First-principles data

SrBi2O6 [P-31m], Hf substituting for Bi, 1 in 6
functional: DD-r2SCANH
theoretical energy of the lowest unoccupied state relative to the highest occupied state: 0.000 eV
total spin magnetic moment of the cell: 1 Bohr magnetons
maximum local spin moment: 0.167 Bohr magnetons

CaAs2 [P21/m]
functional: r2SCAN meta-GGA
theoretical E_gap: 0.00 eV

MnCo3Al2 [P-3m1, no. 164], Zn(Al) center (site 3 of 3), substituted fraction x = 1/12
functional: HISS
density of states N(E) averaged over approximately EF ± 0.4 eV: 0.298 states/eV per atom
spin polarization near the Fermi level: -31.20 %
total spin magnetic moment of the cell: 47.66 Bohr magnetons
maximum local spin moment: 3.792 Bohr magnetons

Pt5Cu4(110) surface [I4/mmm, no. 139], 11.4-Å-thick slab
functional: WC
vacuum work function: 5.49 eV

ilmenite-type calcium stannate, Sc(Sn) center, substituted fraction x = 1/8
functional: CAM-B3LYP
theoretical largest energy gap near the Fermi level: 4.782 eV
theoretical energy of the lowest unoccupied state relative to the highest occupied state: 2.934 eV
total spin magnetic moment of the cell: 1 Bohr magnetons
maximum local spin moment: 0.284 Bohr magnetons
experiment: undoped CaSnO3 (R-3): band gap 4.4 eV (powder, optical absorption)

Ba2P(110) surface [Fd-3m, no. 227], 11.6-Å-thick slab
functional: r2SCAN meta-GGA
vacuum work function: 2.17 eV

TiFeH [Pmma, no. 51]
functional: r2SCAN meta-GGA
remark: doubtful: the cells may be in different spin or electronic states, so their differences needn't come from the stated change
density of states N(E) averaged over approximately EF ± 0.4 eV: 0.541 states/eV per atom
Voigt–Reuss–Hill shear modulus: 92.46 GPa
E_VRH: 240.1 GPa

Ba2Pd4AuSn3 [C222, no. 21], Ga(Sn) center (5-fold site), substituted fraction x = 1/9
functional: r2SCAN meta-GGA
density of states N(E) averaged over approximately EF ± 0.4 eV: 0.503 states/eV per atom

PtPdNi3 [C2/m], Au substituting for Pd, 1 in 6
functional: r2SCAN meta-GGA
energy of substitution: 0.22 eV

SnGe14C [P3m1, no. 156], V(Ge) (q = 0) center (site 13 of 14), periodic cell with 48 atoms
functional: GFN1-xTB (tight binding)
density of states N(E) averaged over approximately EF ± 0.4 eV: 0.227 states/eV per atom

ordered PtS1.6Se0.4 [P-3m1, no. 164], Sb(Se) center, substituted fraction x = 1/6
functional: r2SCAN+D3(BJ)
energy of substitution: 0.90 eV

Hf2Zr2TiS10 [Cm]
functional: HSE06+D3(BJ)
theoretical largest energy gap near the Fermi level: 1.392 eV
theoretical energy of the lowest unoccupied state relative to the highest occupied state: 1.392 eV

Ti4NbMo3C4 [R3m], neutral Nb-on-Ti antisite (site 2 of 2), 24-atom cell, from the pure elements
functional: r2SCAN meta-GGA
E_form: 0.43 eV

Ir2CoPt [P4mm, no. 99]
functional: r2SCAN meta-GGA
density of states N(E) averaged over approximately EF ± 0.2 eV: 0.984 states/eV per atom
mean Fermi speed: 4.055 10⁵ m/s
spin polarization near the Fermi level: -17.99 %
maximum local spin moment: 1.916 Bohr magnetons

Hf2Pt3S7Se3, neutral Pt-on-Hf antisite (next to 1 S and 5 Se) in a sheet, 30-atom cell
functional: DFT (PBEsol)
remark: doubtful
ionization energy: 5.59 eV

PtZn3(100) surface [Pmmn, no. 59], 4.4-Å-thick slab
functional: DFT (PBEsol)
surface formation energy: 1.17 J m⁻²